compound & space group & measured & method & avg. Fermi velocity vF [10⁵ m/s] & direction-averaged Drude plasma frequency [eV] & direction-averaged ρλ [10⁻¹⁶ Ω m²] \\
\hline
cubic ReO3 & Pm-3m & plasma energy = 5.5 eV & RPBE & 8.153 & 5.556 & 13.29 \\